Hf2CrIn in P4/mmm, Sn_In center, sublattice concentration 1/8 by r2SCAN+SOC → D(E) averaged from about 0.4 eV below to about 0.4 eV above EF 0.615 states/eV per atom
Sb2Se2Te in R3m, S substituting for Se (6-fold site), 1 in 14 by r2SCAN+D3(BJ)-ATM → substitution energy E_sub 0.0 eV
MnFe2Co3 in Cmmm by PBEsol+SOC → D(E) averaged from about 0.2 eV below to about 0.2 eV above EF 1.242 states/eV per atom, maximum local spin moment 2.520 μB, largest single-atom μ_orb (magnitude) 0.077 μB
MgCdSSe in P3m1 by DFT-PBEsol → V/N 25 Å³/atom
2H beta-gallium selenide, Fe_Se center, sublattice concentration 1/16 by DD-RSH-CAM (remark: doubtful: the moment doesn't fit the electron count, so bands are partly filled on this k-mesh) → calculated maximum bandgap in the neighbourhood of the Fermi energy 0.517 eV, calculated occupied-unoccupied gap 0.000 eV, net spin magnetic moment per cell 3.5 μB, maximum local spin moment 3.446 μB; vs experiment: undoped GaSe (P63/mmc): band gap 2.0 eV
FePdP(100) surface in P4/nmm, 9.0 Å slab by SevenNet-l3i5 (machine-learned potential) → specific surface energy 1.5 J/m^2
Na2Li2SrP2 in R-3m, Ni_Li center, sublattice concentration 1/14 by BLYP → net spin magnetic moment per cell 1 μB, maximum local spin moment 0.581 μB
VCoGe in F-43m, neutral Ge-on-V antisite, 24-atom cell by DFT-PBEsol → calculated maximum bandgap in the neighbourhood of the Fermi energy 0.540 eV, calculated occupied-unoccupied gap 0.000 eV
Sn3AsTe2(001) surface in C2/m, 13.1 Å slab by DFT (LDA) (remark: doubtful: it includes the strain energy of another functional's geometry) → specific surface energy 0.4 J/m^2
Ta5Nb4Ru(101) surface in P4/mmm, 9.5 Å slab by MS0 → D(E) averaged from about 0.2 eV below to about 0.2 eV above EF 0.969 states/eV per atom
Mg8Bi in I4/mmm, (100) surface, 19.4 Å film by MS-PBEl → E_vac − EF 3.4 eV
cadmium indate in I41/amd, Bi_Cd center, sublattice concentration 1/4 by PET-OMat-S (machine-learned potential) → substitution energy E_sub 0.8 eV
Cs2GeI4 in I4/mmm, (100) surface, 11.6 Å film by PET-OMat-S+D3(BJ) (machine-learned potential) → specific surface energy 0.2 J/m^2
ScTiN(100) surface in Pnma, 10.6 Å slab by r2SCAN+D3(BJ) (remark: doubtful: the cells may differ in a second way, such as a distortion that only some of them made, so their differences needn't come from the stated change) → E_vac − EF 3.3 eV
LaScAgGa(110) surface in F-43m, 5.1 Å slab by hybrid DFT (HSE06) (remark: doubtful: the gap is so narrow that the bands may be crossed or inverted) → calculated minimum direct band gap 0.267 eV
Ba2Ir2S3O in Pm by MACE-MPA-0 (machine-learned potential) → compression modulus 52 GPa
Ca4Au5In in P4/mmm by DFT-PBEsol (remark: without LO-TO splitting) → highest optical phonon frequency at Γ 205 1/cm
NiRh2O4 in I41/amd, S substituting for O, 1 in 16 by DFT-PBEsol → D(E) averaged from about 0.4 eV below to about 0.4 eV above EF 0.620 states/eV per atom, spin polarization near EF -55.12 %, net spin magnetic moment per cell 7.974 μB, maximum local spin moment 1.302 μB
Ti2NbTa2C5 in R-3m, Mg substituting for Ti, 1 in 8 by r2SCAN+D3(BJ)-ATM → D(E) averaged from about 0.4 eV below to about 0.4 eV above EF 0.260 states/eV per atom
Sc2Zn2Sn in P4/mbm, neutral Sc_Zn center, 30-atom supercell, elemental reference states by DFT (LDA) (remark: doubtful: it includes the strain energy of another functional's geometry) → defect formation energy 1.3 eV
La3Bi2Te in P-3m1, neutral Te vacancy, 24-atom cell by r2SCAN+SOC → D(E) averaged from about 0.4 eV below to about 0.4 eV above EF 0.497 states/eV per atom
Cr2B in Fddd, (010) surface, 3.6 Å film by DFT (LDA) → E_vac − EF 4.1 eV; vs experiment: Cr2B (Fddd): work function 2.46 eV (extrapolated to 0 K from linear high-temperature dependence)
CuGaAl in P4/nmm by PET-OMat-S (machine-learned potential) → G_VRH 31.70 GPa, E_Hill 84.56 GPa, elastic constant C11 131.8 GPa, elastic constant C12 55.80 GPa, elastic constant C13 67.47 GPa, elastic constant C33 117.6 GPa
La2ScAlO6 in P21/c, Sr substituting for Sc, 1 in 4 by hybrid DFT (HSE06) (remark: doubtful: it includes the strain energy of another functional's geometry) → substitution energy E_sub 7.6 eV
ε-iron monosilicide, Li_Si center, sublattice concentration 1/16 by optB88-vdW (remark: doubtful: the moment doesn't fit the electron count, so bands are partly filled on this k-mesh) → net spin magnetic moment per cell 3.276 μB, maximum local spin moment 0.760 μB
LaIrSb in P31m, neutral Sb vacancy, 27-atom cell by DFT (r2SCAN) → average outward displacement of the defect's nearest neighbors 0.302 Å, maximum atomic displacement in the host lattice 0.358 Å
Sr3Zr2RuO9 in P4/mmm, neutral O_i center, 30-atom supercell by DFT (r2SCAN) → D(E) averaged from about 0.4 eV below to about 0.4 eV above EF 0.143 states/eV per atom, spin polarization near EF -83.54 %, net spin magnetic moment per cell 6.082 μB, maximum local spin moment 1.257 μB
Ca3PdGa3Ge2 in P31m, Sn_Ge center, sublattice concentration 1/6 by SOGGA → D(E) averaged from about 0.4 eV below to about 0.4 eV above EF 0.343 states/eV per atom
CaAg2In, (10-10) surface slab, slab thickness of about 8 Å, surface indexed in the ordered cell by HISS → E_vac − EF 3.4 eV
V5Ge(100) surface in Cmmm, 4.1 Å slab by hybrid DFT (HSE06) → E_vac − EF 4.6 eV
BaAu2BiSb in P4/nmm by PET-OMAD-S (machine-learned potential) → ΔEf -0.6 eV/atom
BaIr in R-3m by DFT (r2SCAN) → unit cell dimension a 4.393 Å, lattice parameter c 26.35 Å